Simulation summary

| Formula | Symmetry | System | Method | Calculated band gap [eV] | experiment |
|---|---|---|---|---|---|
| A15 V<sub>3</sub>Si | - | +1.6% axial strain in the [111] direction | HSE | 0.00 | unstrained V3Si (Pm-3n): band gap = 0 eV (a metal, no gap) |
| intermetallic RuPtGaAl | F-43m | - | HSE | 0.00 | - |
| TaTiRu10 | Imm2 | - | r2SCAN+D3(BJ)-ATM+SOC | 0.00 | - |
| zinc-blende CdTe | F-43m | - | HSE | 1.52 | band gap = 1.49 eV (zincblende, 298 K, direct) |
| MgHg<sub>5</sub>ZnTe<sub>7</sub> (magnesium mercury zinc telluride) | R3m | - | HSE | 0.40 | - |
| TiMo5Sb2 | P-4m2 | - | HSE | 0.00 | - |
| rock-salt SrO | Fm-3m | -1.6% biaxial strain in the (001) plane | DD-r2SCANH | 6.03 | unstrained SrO (Fm-3m): band gap = 5.7 eV |
| Mo<sub>2</sub>SiGe<sub>3</sub> | Cm | - | WC | 0.00 | - |
| NaMg<sub>2</sub>AlTe<sub>4</sub> (sodium magnesium aluminum telluride) | I-42m | - | HSE | 3.05 | - |
| Fr<sub>2</sub>Cd<sub>2</sub>BrCl<sub>5</sub> | Amm2 | - | DD-RSH-CAM | 6.44 | - |
| Ni3PtN | Pm-3m | - | LDA (VWN) | 0.00 | - |
| SrCuGe2Si | I4mm | - | HSE | 0.00 | - |
| HgPb<sub>2</sub>Cl<sub>4</sub> (mercury lead chloride) | C2/m | cell parameters taken from HgPb<sub>2</sub>Br<sub>4</sub> | DD-RSH-CAM | 3.65 | - |
| ZnP<sub>2</sub> (zinc phosphide) | I4<sub>1</sub>22 | cell parameters taken from CdP<sub>2</sub> | SOGGA | 0.42 | unstrained ZnP2 (P41212): band gap = 2.18 eV (single crystal, 293 K) |
| Ba<sub>2</sub>NF | R-3m | - | DD-r2SCANH | 2.35 | - |
| intermetallic Ir<sub>2</sub>NiCuAl<sub>4</sub> | Cmmm | - | HSE | 0.00 | - |